First-principles data

- NiHfAs2, (100)-oriented slab, about 10 Å thick (on the ordered crystal's own axes), with P for the outermost As: PBEsol+DMFT calculated E_g 0.00 eV
- NbV2Mo (P4/mmm), (1 1 0) surface, 8.7 Å film: HSE12 calculated E_g 0.00 eV
- BaCaZn (P4/nmm), (1 0 1) surface, 11.1 Å film: HSE06 calculated E_g 0.00 eV
- Y2Ta2C3 (C2/m), (0 0 1) surface, 10.9 Å film: HSE12s calculated E_g 0.00 eV
- TiVCoAl, (110)-oriented slab, about 8 Å thick, with Zn for the outermost Al: r2SCAN (remark: doubtful) calculated E_g 0.00 eV
- In2TiZnN (P4/mmm): HSE06 calculated E_g 0.00 eV
- BaSnS3 (Pnma), (010) surface, 7.9 Å film: HSEsol calculated E_g 2.38 eV
- scheelite LuNbO4 (I41/a), (001) surface, 8.1 Å film: HSE06 calculated E_g 5.33 eV
- Ni3Sb2As2 (P21/c): HISS calculated E_g 0.00 eV
- IrO3 (R-3c): HSE06 calculated E_g 0.00 eV
- WTi2O6 (P-31m), (10-10) surface, 4.3 Å film: HSE06 (remark: doubtful) calculated E_g 0.22 eV
- IrIn3 (Pnma), (1 1 0) surface, 13.9 Å film: r2SCAN+SOC calculated E_g 0.00 eV; vs lab value: bulk IrIn3 (P42/mnm): band gap = 0 eV (metallic, no gap)
- Sc3RhCu2, (10-10)-oriented slab, about 8 Å thick ({211} on the underlying cubic axes), with Ag for the outermost Cu: HSE06 calculated E_g 0.00 eV
- ordered Ga0.8Al0.2Sb (I-4m2): HSE06 calculated E_g 0.94 eV; vs lab value: Ga0.8Al0.2Sb (alloy, F-43m): band gap = 0.94 eV (300 K, cast ingot, p-type 8.6e17 to 2.8e18 cm-3, optical)
- Sr6Sb3O2, (101)-oriented slab, about 15 Å thick (on the ordered crystal's own axes), with S for the outermost O: vdW-DF2 calculated E_g 0.00 eV
- TiRh2 (Pnma), (1 0 0) surface, 10.5 Å film: HSE06 calculated E_g 0.00 eV